Computed values

crystal & symmetry & system & theory & remark & CBM depth below vacuum [eV] & expt. \\
\hline
perovskite ZrBaS$_{3}$ & - & (001) surface, 13.9 Å film & DFT-PBE & - & 4.7 & - \\
monoclinic Ga$_{2}$O$_{3}$ & - & (100) surface, 18.2 Å film & PW91 & - & 5.1 & electron affinity = 4 eV (single crystal, (100) face, photoemission spectroscopy) \\
SnZrS$_{4}$ & P2/m, No. 10 & 2D form, 1 layer & DFT (LDA) & - & 6.6 & - \\
Al2SeS & R3m & sheet, 2 layers & optB88-vdW & doubtful & 4.2 & - \\
NiLiO$_{2}$ & C2/m, No. 12 & (100) surface, 4.7 Å film & DFT (LDA) & - & 6.8 & - \\
PbSe & Cmcm, No. 63 & 2D form, 2 layers & DFT (LDA) & - & 3.6 & PbSe (Fm-3m): electron affinity = 4.2 eV \\
Pb$_{3}$SnO$_{4}$ & - & 2D form & DFT-PBEsol & doubtful & 2.6 & - \\
Y$_{2}$O$_{3}$ & Pbcn, No. 60 & (010) surface, 8.7 Å film & DFT-PBE & - & 2.6 & Y2O3 (Ia-3): electron affinity = 1.84 eV \\
3C-SiC & F$\bar{4}$3m, No. 216 & (110) surface, 9.2 Å film, hydrogen-capped & DFT-r2SCAN & - & 2.9 & - \\
CuBiSeO & P4/nmm, No. 129 & (100) surface, 7.8 Å film & TPSS & - & 3.6 & - \\
Sn2GeSiO8 & Cmm2 & (100) surface, 9.6 Å film & RPBE & - & 6.3 & - \\
InBi$_{2}$SbTe$_{6}$ & - & neutral Te monovacancy (next to 2 Bi and 1 In) in a sheet, 20-atom cell & DFT-r2SCAN & doubtful & 4.7 & - \\